DFT results

trigonal Y2GaN3 (P3m1); HSE06@PBE; calculated minimum direct band gap 2.313 eV
WHf3S4Te4 (P3m1); HSE06; calculated bandgap energy 0.00 eV
MoV3Se8 (C2/m), -2.4% biaxial strain in the (001) plane; PBEsol; distance from Se to its farthest first-shell neighbor 2.484 Å; relative change in the (001) interplanar spacing 0.978 %
B4 MgO, -2% biaxial strain in the (10-10) plane; PET-OMAD-S (machine-learned potential); volume 11.7 Å3/atom [experiment: unstrained MgO (Fm-3m): volume = 9.34 Å³/atom (diffraction)]